DFT results

* MgTaPtAu (No. 99): DFT-LDA density of states within about 0.2 eV of the Fermi level 0.544 states/eV per atom, mean Fermi velocity 5.514 10⁵ m/s
* Cs2SnBrI3 (No. 107): DFT (PBEsol) mean electron effective mass 0.15 m_e
* BiVO3 (R3c), on the lattice of BiNiO3: vdW-DF-C09 density of states within about 0.2 eV of the Fermi level 0.603 states/eV per atom, spin polarisation near the Fermi level 98.01 %, largest spin moment on one atom 1.724 μB
* LaCoGe (P4/nmm): DFT (PBEsol) formation energy -0.65 eV/atom
* ZrPt2Sn (No. 131): SevenNet-0 (machine-learned potential) (remark: doubtful: it relaxed to a cell whose proportions differ from the given one's by over 8%) formation energy -0.73 eV/atom
* 413 MAX phase Ti4AlN3, biaxially strained by -2.4% in the (0001) plane: MACE-MPA-0 (machine-learned potential) volume 10.9 Å³/atom; vs lab value: unstrained Ti4AlN3 (P63/mmc): volume = 11.33 Å³/atom (diffraction)
* La2LuNiAl3Ge2 (Amm2), +1% uniaxial strain along [010]: MACE-MPA-0 (machine-learned potential) volume 21.0 Å³/atom
* α-plumbic oxide (No. 60), under uniaxial strain of +1.6% in the [001] direction: optPBE-vdW volume 14.6 Å³/atom; vs lab value: unstrained PbO2 (Pbcn): volume = 13.49 Å³/atom (diffraction)
* Rh5Ge (C2/m): RPA@r2SCAN (remark: doubtful: it includes the strain energy of another functional's geometry) formation energy -0.14 eV/atom
* manganese tetraboride (No. 71): DFT (PBEsol) volume 7.2 Å³/atom; vs lab value: MnB4 (C2/m): volume = 7.33 Å³/atom (diffraction)
* CmSe2 (Fm-3m): DFT-LDA density of states within about 0.2 eV of the Fermi level 0.757 states/eV per atom, mean Fermi velocity 3.615 10⁵ m/s, spin polarisation near the Fermi level 6.72 %, largest spin moment on one atom 6.282 μB
* CsCuF6 (No. 148): optB86b-vdW theoretical smallest direct gap 0.895 eV
* TlGeP (No. 156): DFT (PBEsol) bulk modulus 56 GPa
* CoNi3Sn2 (P-3m1), -3.6% biaxial strain in the (0001) plane: DFT-LDA density of states within about 0.2 eV of the Fermi level 0.640 states/eV per atom
* Sc3Rh2Ag3 (No. 189), same cell size and shape as Sc3Co2Ag3: DFT-LDA density of states within about 0.2 eV of the Fermi level 0.541 states/eV per atom
* HfMoCN (No. 160): PET-MAD-S 1.6 (machine-learned potential) bulk modulus 267 GPa